First-principles data

According to rVV10, FeNi2Ga [P4/mmm] (at 7.5 GPa) has a magnetic moment of 0.76 μB/atom. Experiment gives FeNi2Ga (orthorhombic martensite) at ambient pressure a saturation moment per atom of 0.792 μB (5 K). According to BEEF-vdW, PbNiLi2O4 [P2/m] has a magnetic moment of 0.25 μB/atom. At the rev-vdW-DF2 level, C12H36Br2P4Tc [I-42m] shows a magnetic moment of 0.02 μB/atom. At the optB88-vdW level, Ni3Co4Ag [P3m1] (-2.25% biaxial strain parallel to (0001), zero out-of-plane strain) shows a magnetic moment of 0.98 μB/atom. According to vdW-DF2, NiCo2FeMn [Fmm2] ((001) plane strained biaxially by -2.4%) has a magnetic moment of 1.28 μB/atom. According to DFT (r2SCAN), Co2MnGe [Fm-3m] has a magnetic moment of 1.26 μB/atom. Experimentally, it has a saturation moment per atom of 1.278 μB (saturation magnetisation). At the DFT (r2SCAN) level, AlFeGe [I4mm] shows a magnetic moment of 0.33 μB/atom. At the HISS level, LuMn2Sn2 [I4/mmm] (-1.5% biaxial strain in the (100) plane) (remark: not the ground state) shows a magnetic moment of 0.00 μB/atom. At the DFT (r2SCAN) level, VMn2Sn [P4/mmm] (remark: doubtful) shows a magnetic moment of 1.24 μB/atom. According to hybrid DFT (HSE06), gamma-MnS (at 4.5 GPa) (remark: not the ground state) has a magnetic moment of 2.50 μB/atom. At the DFT (LDA) level, MnYSb2 [P4/nmm] shows a magnetic moment of 0.00 μB/atom. According to DFT (LDA), NiPd2CoFe4 [I4/mmm] ((001) plane strained biaxially by -1.2%) has a magnetic moment of 1.59 μB/atom. According to DFT (LDA), GaPt4Fe3 [Pmmm] has a magnetic moment of 1.17 μB/atom. According to DFT (r2SCAN), FeIr2 [C2/m] (spins parallel) has a magnetic moment of 1.11 μB/atom. At the SCAN level, Fe4TaV [F-43m] (remark: doubtful: the cells may be in different spin or electronic states, so their differences needn't come from the stated change) shows a magnetic moment of 1.59 μB/atom. At the vdW-DF level, rutile VO2 (shear strain of +1.5% between the [110] and [001] directions) shows a magnetic moment of 0.33 μB/atom.